Ge2Si3Sn (Imm2), (1 0 0) slab, film thickness: 4.0 Å, termination: H; LDA; E_vac − E_VBM 4.83 eV
chalcopyrite cadmium silicon arsenide, (1 1 0) slab, film thickness 6.3 Å; LDA; E_vac − E_VBM 5.20 eV
α-GeSe (Pnma), sheet, 1 layer; LDA; E_vac − E_VBM 4.76 eV; vs measured: GeSe (orthorhombic layered, Pnma): ionisation energy = 5.48 eV (XPS)
SeTeW, sheet; PW91 (remark: doubtful); E_vac − E_VBM 5.36 eV